First-principles data

CsCaP (P4/nmm), -0.5% biaxial strain in the (001) plane by PET-OMat-S (machine-learned potential) -> volume per atom 35.3 Å3/atom
RuIr (C2/m, no. 12) by PBEsol -> volume per atom 13.7 Å3/atom
BiCuSrF (P4/nmm, no. 129) by HSEsol -> volume per atom 21.1 Å3/atom
Mo2N (R-3m), at 4 GPa by PBEsol -> volume per atom 11.6 Å3/atom; vs lab value: Mo2N (I41/amd) at ambient pressure: volume 11.76 Å³/atom (diffraction)
In3P2As (C222, no. 21) by GFN1-xTB (tight binding) -> volume per atom 27.0 Å3/atom
SnSi2 (C2/m) by PBEsol -> volume per atom 24.2 Å3/atom
silver tetraiodocadmate (Ag2CdI4) (P-42m, no. 111) by WC -> volume per atom 36.4 Å3/atom
Zr3S3Se2Te (P3m1), -2.4% biaxial strain in the (0001) plane by optB86b-vdW -> volume per atom 23.5 Å3/atom
TlAl2Ir3Mn3Ta3 (Imm2, no. 44), under biaxial strain of -2.25% in the (001) plane by HSE06 -> volume per atom 14.2 Å3/atom
W2NiAl3 (R-3m) by r2SCAN -> volume per atom 13.6 Å3/atom
ZnCuNiSr (R3m, no. 160) by r2SCAN -> volume per atom 19.9 Å3/atom
Al2Ru (Fddd, no. 70), uniaxial strain ε = -0.75% along [010] by LDA -> volume per atom 13.3 Å3/atom
ordered Ca2Mg0.5Cd0.5Pd2 (C2/m, no. 12) by PET-OMAD-S (machine-learned potential) -> volume per atom 22.0 Å3/atom
TeSeO6 (R-3, no. 148), uniaxial strain ε = +2.4% along [0001] by r2SCAN -> volume per atom 10.5 Å3/atom
SnIn2Rh2 (P-3m1, no. 164), under biaxial strain of -1.5% in the (0001) plane by optB86b-vdW -> volume per atom 18.9 Å3/atom
Cu3O (P-31m, no. 162) by optB88-vdW -> volume per atom 11.1 Å3/atom
RhZr2Mg (P4mm, no. 99), uniaxial strain ε = +1% along [110] by HSE06 -> volume per atom 19.6 Å3/atom
marcasite-type ruthenium dinitride, uniaxial strain ε = +1.5% along [001] by PET-OMAD-S (machine-learned potential) -> volume per atom 8.9 Å3/atom
Y2Rh4GaB3C2 (Amm2) by PET-MAD-S 1.6 (machine-learned potential) -> volume per atom 13.4 Å3/atom
hexagonal hafnium diboride by PET-MAD-S 1.6 (machine-learned potential) -> volume per atom 9.8 Å3/atom; vs lab value: volume 9.90 Å³/atom (diffraction)
Zn2Ag2MgSr (P-3m1, no. 164) by OFR2 -> volume per atom 21.0 Å3/atom
MgCa2O3 (Immm, no. 71), at 1.5 GPa by vdW-DF-cx -> volume per atom 12.3 Å3/atom
InCu6Ag (P-6m2, no. 187) by optB86b-vdW -> volume per atom 13.6 Å3/atom
Ta2V2C3 (R3m) by r2SCAN -> volume per atom 11.1 Å3/atom
CuPdRhTi (Pmmm, no. 47) by vdW-DF3-opt1 -> volume per atom 13.6 Å3/atom
LaCu2ZnHg (F222) by PET-OMat-S (machine-learned potential) -> volume per atom 20.0 Å3/atom
LiAlS2 (P3m1) by r2SCAN -> volume per atom 17.2 Å3/atom
ordered Hf0.5Zr0.5O2 (C2/m, no. 12) by PBEsol -> volume per atom 14.1 Å3/atom
CaAuPdGe2 (I-4m2) by HISS+SOC -> volume per atom 19.4 Å3/atom
Zn4HfCd (P6/mmm, no. 191) by r2SCAN -> volume per atom 16.7 Å3/atom
GaPt2TiSr (I-4m2, no. 119), under biaxial strain of -1.5% in the (001) plane by HSE06 -> volume per atom 19.9 Å3/atom
Pt2TeS3 (P-3m1) by r2SCAN+D3(BJ) -> volume per atom 20.9 Å3/atom